DFT results

MgZn5S6 (No. 8), at 6 GPa
functional: PBE0@PBE
calculated smallest direct gap: 4.441 eV

Ga4PAs3 (No. 38), +1.2% uniaxial strain along [100]
functional: HSE06@PBE
calculated smallest direct gap: 1.100 eV
experiment: Ga4PAs3 (alloy, F-43m): band gap 1.72 eV (film, photoluminescence)

YAlN2 (R-3m)
functional: SCAN
calculated smallest direct gap: 2.554 eV

orthorhombic sodium tantalate (No. 62), -2% uniaxial strain along [001]
functional: HSE06@PBE
calculated smallest direct gap: 4.432 eV
experiment: unstrained NaTaO3 (perovskite, Pnma): band gap 4.0 eV (powder, solid-state synthesis at 850 °C)

W2Mo2Se3STe4, two-dimensional structure
functional: GLLB-SC
calculated smallest direct gap: 1.807 eV

HfSnS3Se (No. 156)
functional: PBE+D3(BJ)
calculated smallest direct gap: 1.166 eV

scheelite-type zirconium silicate
functional: HSE06@PBE
calculated smallest direct gap: 6.420 eV

beta-tetraphosphorus pentasulfide, at 3 GPa
functional: hybrid DFT (HSE06)
calculated smallest direct gap: 2.992 eV

GeSi9 (R3m)
functional: DFT (PBEsol)
calculated smallest direct gap: 1.396 eV

Si3Ge5 (No. 6)
functional: rev-vdW-DF2
calculated smallest direct gap: 0.323 eV

TiSnS4 (No. 156)
functional: GW (G0W0@PBE)
calculated smallest direct gap: 1.602 eV

hexagonal lanthanum oxide, +2% uniaxial strain along [1-100]
functional: PBE+D3
calculated smallest direct gap: 3.997 eV
experiment: La2O3 (C-form, Ia-3): optical gap 5.6 eV (film, onset of strong absorption, UV absorption edge)